Computed values

GGA-PBEsol run on L10 NiFe (P4/mmm) finished: cell volume per atom = 10.8 Å^3/atom; vs experiment: volume = 11.49 Å³/atom (diffraction)
GGA-PBEsol run on As1 Br3 Ca3 (Pm-3m) finished: cell volume per atom = 28.8 Å^3/atom